Simulation summary

trigonal LaMnSbO6 in #149, (0001)-plane biaxial strain: -1% by HISS => highest spin moment of any atom 2.788 μB
orthorhombic Rh5Sn3 in #65, (001)-plane biaxial strain: -2.4% by r²SCAN => a 7.170 angstrom, cell length b 8.218 angstrom, c-axis lattice parameter 4.247 angstrom, density 11.56 g/cm³, average distance from each atom to its closest neighbor 2.675 angstrom, shortest Rh nearest-neighbour distance 2.618 angstrom
tetragonal Fe7Ni in #139 by PBEsol+DMFT => largest long-lived d-shell local moment in the paramagnetic state 1.838 μB, largest unscreened (instantaneous) d-shell local moment 2.377 μB
As2Te5 in C2/m by LAK (remark: doubtful: it includes the strain energy of another functional's geometry) => formation enthalpy 0.1 eV atom⁻¹
monoclinic BaGd2Se3 in #12, (100)-plane biaxial strain: +0.8% by GGA-PBEsol => a 7.214 angstrom, cell length b 4.218 angstrom, c-axis lattice parameter 10.68 angstrom, density 7.036 g/cm³, average distance from each atom to its closest neighbor 2.956 angstrom, shortest Ba nearest-neighbour distance 3.201 angstrom
rhombohedral AlGa4NP4 in #160, (0001)-plane biaxial strain: -4.5%, cell clamped out of plane by rMS-RPBEl => calculated band gap 0.3 eV
monoclinic Rb2NbBr2I4 in #12, [100] axis strained uniaxially by +1.5% by revTPSS => density of electronic states g(E) within roughly 0.2 eV on either side of the Fermi level 1.105 states/eV per atom
CSe2 in P-3m1 by optB88-vdW => formation enthalpy 1.4 eV atom⁻¹
Si3Ge7 in I-4m2 by GGA-PBEsol => formation enthalpy 0.0 eV atom⁻¹
trigonal Nb2C in #164, (11-20)-plane biaxial strain: +1% by HSE => mean atomic volume 14 Å3/atom
hexagonal Hf3Pd2Al3 in #189, at the lattice parameters of Hf3Pd2In3 by HSE03 => calculated band gap 0.0 eV
trigonal Cs6OSe2 in #164, 0.5 GPa by HSE => energy at which optical absorption first reaches 10 per micrometre 3.603 eV, R at 589 nm 12.26 %, optical constant n at 589 nm 2.078, 589 nm extinction coefficient 0.000, optical constant n at 193 nm 1.517, 193 nm extinction coefficient 1.086
tetragonal AgCu2SbTe4 in #121 by GGA-PBEsol => mean atomic volume 29 Å3/atom
rhombohedral MgZn6Se5Te2 in #160, (0001)-plane biaxial strain: -1.6% by PET-OMAD-S (machine-learned potential) => mean atomic volume 24 Å3/atom
tetragonal TiAuTl2 in #123 by LAK => formation enthalpy 0.3 eV atom⁻¹
Mn4CuTe8 in F-43m by GGA-PBEsol => formation enthalpy -0.2 eV atom⁻¹
orthorhombic SnGeO4 in #65, (100)-plane biaxial strain: +1.2% by mBEEF => mean atomic volume 11 Å3/atom
orthorhombic Fr3RbAu4 in #47 by r2SCAN+SOC => formation enthalpy -0.3 eV atom⁻¹
monoclinic Mg2PbZnSe4 in #6 by GGA-PBEsol => CBM effective mass 0.45 m_e
trigonal Pu2O2S in #164, [0001] axis strained uniaxially by +0.8% by optPBE-vdW => mean atomic volume 18 Å3/atom; vs measured: unstrained Pu2O2S (P-3m1): volume 18.13 Å³/atom (diffraction)
tetragonal Ta2WGe2 in #127 by SOGGA => formation enthalpy -0.2 eV atom⁻¹
tetragonal LaPt3B in #99 by GGA-PBEsol => minimum optical phonon frequency ω_min at the Γ point (imaginary modes negative) 83.36 cm^-1
cubic W2AuSe4 in #227 by WC => calculated band gap 0.0 eV
trigonal ZrVN2 in #156, (0001)-plane biaxial strain: -1% by DFT-LDA => density of electronic states g(E) within roughly 0.4 eV on either side of the Fermi level 0.622 states/eV per atom
monoclinic C9H9ClO3 in #4, 1 GPa by r2SCAN+D3(BJ) (remark: doubtful: two programs disagree under rVV10) => CBM effective mass 5.96 m_e
rhombohedral K5AuBi2 in #166 by MACE-MPA-0 (machine-learned potential) => mean atomic volume 39 Å3/atom
cubic Pt7Pb in #225 by PET-OMAD-S (machine-learned potential) => B0 213 GPa
tetragonal Y2CoNi4Si3 in #115, at the lattice parameters of Y2CoNi4Ge3 by GGA-PBEsol => average distance from each atom to its closest neighbor 2.473 angstrom, average Si-site bond length (first coordination sphere) 2.336 angstrom
monoclinic CdZrSi2O7 in #5, [100] axis strained uniaxially by -3% by GW (G0W0@HSE06) => calculated Eg (direct) 6.586 eV
Ni3Ag3Ga2 in Pmmm, on the lattice of Ni3Cu3Ga2 by HSE => Debye temperature from elastic constants 426.9 K
orthorhombic Ti5Ga in #65 by HISS => Debye temperature from elastic constants 457.8 K
rhombohedral Hf2TiSe6 in #148, at the lattice parameters of Hf2ZrSe6 by HSE06+D3 => average distance from each atom to its closest neighbor 2.603 angstrom, average of the 6 shortest interatomic distances from the Ti site 2.584 angstrom